Calculated properties

Rb2MnBr4 [I4/mmm]; HSE06+SOC; theoretical widest gap in the density of states around EF: 4.551 eV; theoretical E_LUMO − E_HOMO: 4.551 eV; maximum site-projected spin moment: 4.514 μ_B; maximum absolute local orbital moment: 0.006 μ_B
ordered Y3Sc0.5Al0.5N4 [R-3m]; HSE06 hybrid DFT; theoretical widest gap in the density of states around EF: 1.133 eV; theoretical E_LUMO − E_HOMO: 1.133 eV
GeSe, Al dopant on a Ge site in a sheet, 6.25% Al doping; GGA-PBEsol (remark: doubtful); theoretical widest gap in the density of states around EF: 0.950 eV
In3Al4As7 [Cm]; HSEsol; theoretical widest gap in the density of states around EF: 1.370 eV; theoretical E_LUMO − E_HOMO: 1.370 eV
Sr2H2BrI [P4mm]; GW (G0W0 from r2SCAN); theoretical widest gap in the density of states around EF: 5.521 eV; theoretical E_LUMO − E_HOMO: 5.521 eV
ordered Mg0.2Hg0.4Zn0.4Se [I-4m2], Cd dopant on a Mg site, on 1 of 5 sublattice sites; r2SCAN meta-GGA; theoretical widest gap in the density of states around EF: 0.790 eV; theoretical E_LUMO − E_HOMO: 0.790 eV
johachidolite CaAlB3O7, Cd dopant on an Al site, on 1 of 4 sublattice sites; GGA-PBEsol; theoretical widest gap in the density of states around EF: 4.603 eV; theoretical E_LUMO − E_HOMO: 0.169 eV
Cs2SnSb2 [C2/c], neutral Sn vacancy, 30-atom supercell; RS-DDH; theoretical widest gap in the density of states around EF: 1.007 eV; theoretical E_LUMO − E_HOMO: 1.007 eV
PbSn2Se2Te [P3m1], Sb dopant on a Sn site (next to 3 Se and 3 Te), on 1 of 8 sublattice sites; r2SCAN meta-GGA; theoretical widest gap in the density of states around EF: 0.292 eV; theoretical E_LUMO − E_HOMO: 0.000 eV
Pb3SSe2 [P-1], P dopant on a Se site (site 1 of 2), on 1 of 8 sublattice sites; r2SCAN meta-GGA; theoretical widest gap in the density of states around EF: 0.396 eV; theoretical E_LUMO − E_HOMO: 0.000 eV
Zn7S5Te2 [Cm]; HSE06 hybrid DFT; theoretical widest gap in the density of states around EF: 1.921 eV; theoretical E_LUMO − E_HOMO: 1.921 eV
chalcopyrite ZnSnP2 [I-42d], N dopant on a P site, on 1 of 16 sublattice sites; evGW0@r2SCAN; theoretical widest gap in the density of states around EF: 0.971 eV; theoretical E_LUMO − E_HOMO: 0.971 eV [experimental value: ZnSnP2 (chalcopyrite, I-42d): band gap = 1.45 eV (300 K, direct, undoped)]
AuGaSe2 [P42/m], I dopant on a Se site, on 1 of 16 sublattice sites; HSE06 hybrid DFT; theoretical widest gap in the density of states around EF: 2.420 eV; theoretical E_LUMO − E_HOMO: 0.570 eV; net spin magnetic moment per cell: 1 μ_B; maximum site-projected spin moment: 0.147 μ_B
Cs2K2ZnSb2 [R-3m], neutral Sb antisite on the Zn site, 28-atom supercell; r2SCAN+D4 (remark: doubtful); theoretical widest gap in the density of states around EF: 0.565 eV
ordered Hg0.75Zn0.25Te [Amm2], neutral native Hg interstitial, 32-atom supercell; HSE12s; theoretical widest gap in the density of states around EF: 0.353 eV; theoretical E_LUMO − E_HOMO: 0.353 eV
ordered ZnS0.5Se0.25Te0.25 [P3m1], Br dopant on a Te site (site 1 of 2), on 1 of 8 sublattice sites; HSE06 hybrid DFT; theoretical widest gap in the density of states around EF: 1.050 eV; theoretical E_LUMO − E_HOMO: 0.000 eV
Ge6S3SeTe2 [P1], neutral Se antisite on the Te site (site 1 of 2), 24-atom supercell; r2SCAN meta-GGA; theoretical widest gap in the density of states around EF: 0.334 eV; theoretical E_LUMO − E_HOMO: 0.334 eV
ZrS2 [P63mc], Cl substituting for S (site 1 of 2), 1 in 16; TASK; theoretical widest gap in the density of states around EF: 1.539 eV; theoretical E_LUMO − E_HOMO: 0.000 eV [experimental value: undoped ZrS2 (C6, P-3m1): band gap = 1.68 eV (indirect)]
K2NiF4-type Ca2SiO4, Se dopant on a Si site, on 1 of 5 sublattice sites; RS-DDH; theoretical widest gap in the density of states around EF: 5.864 eV; theoretical E_LUMO − E_HOMO: 5.864 eV
ordered WS0.5Se1.5 [Pmm2], P dopant on a Se site (site 1 of 3), on 1 of 12 sublattice sites; r2SCAN+rVV10; theoretical widest gap in the density of states around EF: 0.574 eV; theoretical E_LUMO − E_HOMO: 0.000 eV
α-Ga4GeO8 [C2/m], Mo substituting for Ga (4-fold site), 8.33% Mo; HSE06 hybrid DFT; theoretical widest gap in the density of states around EF: 2.956 eV; theoretical E_LUMO − E_HOMO: 1.009 eV; net spin magnetic moment per cell: 1 μ_B; maximum site-projected spin moment: 0.581 μ_B
GaAl5P5As [P3m1], neutral P vacancy (site 5 of 5), 48-atom supercell; HSE06 hybrid DFT (remark: doubtful); theoretical widest gap in the density of states around EF: 0.520 eV; net spin magnetic moment per cell: 0.500 μ_B; maximum site-projected spin moment: 0.037 μ_B
SrCrF4 [I4/mcm]; HSE06 hybrid DFT; theoretical widest gap in the density of states around EF: 4.308 eV; theoretical E_LUMO − E_HOMO: 4.308 eV; maximum site-projected spin moment: 3.290 μ_B
ZnGeO3 ilmenite, Pt dopant on a Zn site, on 1 of 8 sublattice sites; HSE06 hybrid DFT; theoretical widest gap in the density of states around EF: 2.058 eV; theoretical E_LUMO − E_HOMO: 2.058 eV; net spin magnetic moment per cell: 2 μ_B; maximum site-projected spin moment: 1.343 μ_B
wurtzite InAs [P63mc], Si substituting for In, 1 in 18; HSE06 hybrid DFT; theoretical widest gap in the density of states around EF: 0.316 eV; theoretical E_LUMO − E_HOMO: 0.000 eV [experimental value: InAs (wurtzite, P63mc): band gap = 0.48 eV (nanostructure, 10 K, polarized photocurrent spectroscopy)]
ordered CuGa0.5Al0.5O2 [Pmma], neutral O vacancy (next to 1 Al, 1 Cu and 2 Ga), 32-atom supercell; HSE06 hybrid DFT; theoretical widest gap in the density of states around EF: 2.821 eV; theoretical E_LUMO − E_HOMO: 2.821 eV [experimental value: undoped CuGa0.5Al0.5O2 (alloy, R-3m): band gap = 2.84 eV (optical absorption)]
La2SeF2Cl2 [R-3m], neutral Se interstitial, 28-atom cell; HSE06+D3(BJ); theoretical widest gap in the density of states around EF: 2.683 eV; theoretical E_LUMO − E_HOMO: 2.683 eV
Si4CGe3 [Pmm2], Sn dopant on a C site, on 1 of 4 sublattice sites; HSE06 hybrid DFT; theoretical widest gap in the density of states around EF: 0.474 eV; theoretical E_LUMO − E_HOMO: 0.474 eV
CdAs2 [I4122], Br dopant on an As site, on 1 of 16 sublattice sites; HSE06 hybrid DFT; theoretical widest gap in the density of states around EF: 0.204 eV; theoretical E_LUMO − E_HOMO: 0.000 eV [experimental value: undoped CdAs2 (I4122): band gap = 1.0 eV (298 K)]
MgMnBi2S4Cl2 [C2/m], neutral Bi vacancy, 30-atom supercell; DD-RSH-CAM (remark: not the ground state); theoretical widest gap in the density of states around EF: 1.405 eV; theoretical E_LUMO − E_HOMO: 0.000 eV; net spin magnetic moment per cell: 12 μ_B; maximum site-projected spin moment: 4.485 μ_B
CuBC4N4 [P-43m], Bi dopant on a Cu site, on 1 of 4 sublattice sites; HSEsol (remark: doubtful: the cell isn't fully relaxed); theoretical widest gap in the density of states around EF: 2.036 eV; theoretical E_LUMO − E_HOMO: 1.932 eV
ordered Cd0.125Zn0.875S0.75Se0.25 [P3m1]; HSE06 hybrid DFT; theoretical widest gap in the density of states around EF: 2.506 eV; theoretical E_LUMO − E_HOMO: 2.506 eV